How well do first-principles methods describe Tl3VS4 (I-43m)?

Density. Measurements give 6.24 g/cm³ (cubic) and 6.22 g/cm³ (cubic, single crystal, 298 K). Calculations give 5.81 g/cm³ with PBE, 6.415 g/cm³ with PBEsol, 6.02 g/cm³ with r2SCAN and 6.23 g/cm³ with r²SCAN+rVV10.

Lattice constant a. Experiment gives 7.497 Å (cubic), 7.51 Å and 7.504 Å (diffraction). Calculations give 7.639 Å with HSE06, 7.431 Å with PBEsol, 7.477 Å with revPBE+D3, 7.541 Å with r²SCAN+D4, 7.781 Å with BEEF-vdW, 7.591 Å with r2SCAN, 7.317 Å with LDA, 7.844 Å with revPBE, 7.632 Å with PBE0, 7.678 Å with PBE, 7.565 Å with SCAN, 7.61 Å with rVV10, 7.539 Å with MS2 and 7.94 Å with BLYP.

Volume. Experiment gives 26.41 Å³/atom (diffraction). Calculations give 31.28 Å³/atom with BLYP, 25.75 Å³/atom with PBEsol, 27.66 Å³/atom with r²SCAN-L, 27.84 Å³/atom with HSE06, 26.05 Å³/atom with HSEsol, 28.41 Å³/atom with PBE+U, 24.31 Å³/atom with LDA, 28.29 Å³/atom with PBE, 27.79 Å³/atom with PBE0, 30.28 Å³/atom with B3LYP, 30.92 Å³/atom with RPBE, 27.33 Å³/atom with r2SCAN, 26.36 Å³/atom with PBE+D3 and 28.37 Å³/atom with PET-OMat-S (machine-learned potential).